| Crystal | Space group | Case | lab value | Method | Remark | Result |
|---|---|---|---|---|---|---|
| MnSbS2Br | #12 | -3% biaxial strain in the (001) plane | unstrained MnSbS2Br (C2/m): volume 23.38 Å³/atom (diffraction) | DFT-LDA | - | atomic volume 21 A^3/atom |
| TiTaMoCo | #216 | - | - | DFT-LDA | - | atomic volume 14 A^3/atom |
| Fr3CuAg2As2 | C2/m | - | - | r2SCAN meta-GGA | - | ΔHf -0.4 eV atom⁻¹ |
| RbMgSb | #129 | - | - | DFT (PBEsol) | - | atomic volume 33 A^3/atom |
| Nb6CuAsP | #174 | +2.4% biaxial strain in the (0001) plane | - | optB88-vdW | - | D(E) averaged from about 0.2 eV below to about 0.2 eV above EF 0.896 states/eV per atom |
| MoTaS4 | #187 | -1.5% uniaxial strain along [0001] | - | GW (G0W0 from PBEsol) | - | calculated Eg 0.0 eV |
| FeNi2B | Pnma | +1.5% biaxial strain in the (001) plane, other dimensions held | - | TM | - | calculated Eg 0.0 eV |
| Ga2Al2P3Sb | R3m | - | - | GW (G0W0 from HSE06) | - | calculated Eg 1.2 eV |
| PbTe2 | I4/mcm | - | - | r2SCAN-L | - | atomic volume 34 A^3/atom |
| Sn2H6Cl5SeTa | Cmc21 | - | - | rVV10 | - | atomic volume 21 A^3/atom |
| Ga4Al2PSb5 | #146 | -4.5% biaxial strain in the (10-10) plane | - | SevenNet-0 (machine-learned potential) | - | atomic volume 27 A^3/atom |
| Ge3PbC6 | #160 | - | - | HSE06 hybrid DFT | doubtful: it includes the strain energy of another functional's geometry | ΔHf 0.9 eV atom⁻¹ |
| RuIrNi4Al2C | #123 | +3.6% uniaxial strain along [110], other dimensions held | - | r2SCAN meta-GGA | - | average nearest-neighbour interatomic distance 2.203 angstrom; shortest Ir nearest-neighbour distance 1.993 angstrom; longest Ir–X distance (X = first-shell neighbor) 1.993 angstrom |
| SnMo2S4Te2 | #8 | - | - | r2SCAN meta-GGA | - | calculated Eg 0.0 eV |
| In6Se5S | #156 | - | - | PET-OMAD-S+D3(BJ) (machine-learned potential) | - | elastic constant C44 14.41 GPa; Poisson's ratio (Voigt–Reuss–Hill average) 0.280 |
| Y6Ir3CoNi2Zn3 | #44 | -2.25% uniaxial strain along [001] | - | r2SCAN meta-GGA | - | calculated Eg 0.0 eV |
| CsCl-type PbS | - | at 1.5 GPa | - | HSE06 hybrid DFT | doubtful | D(E) averaged from about 0.2 eV below to about 0.2 eV above EF 0.133 states/eV per atom |
| HfTi2Se6 | #162 | P-31m order with 33% unlike pairs | - | v2-sregTM | - | D(E) averaged from about 0.4 eV below to about 0.4 eV above EF 0.283 states/eV per atom |
| NaNbWO6 | #113 | - | - | GW (G0W0 from HSE06) | - | calculated Eg 4.3 eV |
| HfO2 | P42/nmc | +1.6% uniaxial strain along [110] | - | HSE06 hybrid DFT | - | average lateral strain -0.278 % |
| CuBi | #51 | - | - | HSE06+D3(BJ) | - | D(E) averaged from about 0.2 eV below to about 0.2 eV above EF 0.239 states/eV per atom |
| V5C4N | #166 | - | - | PET-OMat-S (machine-learned potential) | - | polycrystalline shear modulus in the Voigt-Reuss-Hill approximation 185.3 GPa; modulus of elasticity (Hill average) 455.7 GPa; elastic constant C11 532.0 GPa; elastic constant C12 148.1 GPa; elastic constant C13 160.6 GPa; elastic constant C33 525.8 GPa |
| γ-SeO2 | - | -3% biaxial strain in the (001) plane, other dimensions held | - | PET-OMat-S+D3(BJ) (machine-learned potential) | - | strain energy per atom 7.988 meV/atom; average of the two in-plane principal stresses (tension taken as positive) -3.208 GPa |
| GdCdAsO | #129 | -1.6% biaxial strain in the (001) plane | - | HLE17 | - | net spin moment 1.8 μ_B/atom |